Computed values

According to GGA-PBEsol, the (0 1 0) orthorhombic ZnAsS surface [Pnma, #62] (5.5 Å film) has a WF of 4.9 eV.

At the GGA-PBE level, the (0 0 1) MnP-type nickel monosilicide surface (11.3 Å film) shows a WF of 4.5 eV. In experiments on NiSi (Pnma), the work function is 4.82 eV.

According to GGA-PBEsol, the (0 1 0) monoclinic Ti$_2$BC surface [P2$_1$/m, #11] (9.1 Å film) has a WF of 3.9 eV.

According to GGA-PBE, lanthanum substituting for strontium in a sheet of Sr$_2$CuO$_2$I$_2$ (25% La) has a WF of 4.5 eV.

According to revPBE, the (111) surface of fluorite-type CoSi2 [Fm-3m] (9.2 Å film) has a WF of 5.1 eV. As measured, CoSi2 (Fm-3m) has a work function of 4.77 eV (photoemission in ultrahigh vacuum).

At the GGA-PBEsol level, the (1 0 1) tetragonal dihafnium silicide surface [I4/mcm, #140] (14.0 Å film) shows a WF of 3.5 eV.

According to GGA-PBE, the (1 0 0) orthorhombic TiIrSi$_2$ surface [Pmn2$_1$, #31] (5.9 Å film) has a WF of 4.4 eV.

At the GGA-PBE level, the (11-20) hexagonal TiMoN$_2$ surface [P-6m2, #187] (5.7 Å film) shows a WF of 4.0 eV.

At the r²SCAN level, the (11-20) rhombohedral ordered SnSi$_{1.5}$Ge$_{0.5}$C$_2$ surface [R3m, #160] (5.1 Å film) shows a WF of 4.8 eV.

According to HSE03, a neutral fluorine-site vacancy (site 3 of 4) in a sheet of BaPbSn$_2$F$_8$ (24-atom cell) (remark: doubtful) has a WF of 3.0 eV.

At the r²SCAN level, the (0 0 1) lacunar spinel GaTa$_4$Se$_8$ surface (5.2 Å film) shows a WF of 4.8 eV.

According to RPBE, the (11-20) surface of SrPtAs [P63/mmc] (8.4 Å film) has a WF of 3.3 eV.

According to GGA-PBEsol, the (11-20) rhombohedral CoAl$_3$ surface [R-3m, #166] (8.4 Å film) has a WF of 4.1 eV.

At the GGA-PBE level, a neutral germanium-on-antimony antisite defect (next to 6 Te) in a sheet of GeSb$_2$Se$_2$Te$_2$ (28-atom cell) (remark: doubtful) shows a WF of 5.7 eV.

According to GGA-PBE, the (10-10) trigonal Hf$_3$CN$_2$ surface [P-3m1, #164] (5.6 Å film) has a WF of 3.8 eV.

At the GGA-PBEsol level, the (1 1 0) face-centered cubic nickel surface (8.6 Å film) shows a WF of 4.7 eV. As measured, it has a work function of 5.04 eV (fcc, single crystal, (110) face, photoemission).

According to GGA-PBE, the (1 0 0) tetragonal tin antimonide surface [I-4m2, #119] (8.9 Å film) has a WF of 4.4 eV.

At the AM05 level, a (001) film of AuNiSn (about 12 Å thick, with Pb for the outermost Sn) shows a WF of 3.9 eV.

According to r²SCAN, a (110)-oriented slab of RuTi (about 9 Å thick, with Ta for the outermost Ti) has a WF of 4.8 eV.

At the GGA-PBEsol level, the (10-10) rhombohedral nickel monoaluminide surface [R-3m, #166] (4.7 Å film) shows a WF of 4.4 eV. In experiments on NiAl (Pm-3m), the work function is 4.8 eV (single crystal, (110) face).

At the GGA-PBE level, the (10-10) rhombohedral ordered In$_{0.5}$Ga$_{0.5}$N surface [R-3m, #166] (5.5 Å film) shows a WF of 4.8 eV.

According to GGA-PBE, the (0 1 0) orthorhombic Hf$_4$CN surface [Cmmm, #65] (15.2 Å film) has a WF of 3.5 eV.

At the GGA-PBEsol level, the (101) surface of Na2Au [I4/mcm] (4.4 Å film) shows a WF of 2.8 eV.

At the revPBE level, the (0 0 1) cubic cobalt surface [Fm-3m, #225] (3.5 Å film) shows a WF of 4.1 eV. In experiments on Co (fcc, Fm-3m), the work function is 5 eV.